{"formula": "C4H2N10O7", "sg": "Pc", "case": "P = 1.5 GPa", "xc": "rVV10", "volume per atom [Å³ per atom]": 10.0, "measured": "C4H2N10O7 (Pc) at ambient pressure: volume 10.80 Å³/atom (173 K, diffraction)"}
{"formula": "MgV2S4", "sg": "Fd-3m", "xc": "PBEsol", "total magnetic moment per atom [μB per atom]": 0.57}
{"formula": "SnI3", "sg": "R-3", "xc": "r2SCAN+D3(BJ)", "volume per atom [Å³ per atom]": 48.2}
{"formula": "GaAl7Sb2As6", "sg": "Pm", "xc": "LAK", "remark": "doubtful", "electron effective mass [mₑ]": 0.35}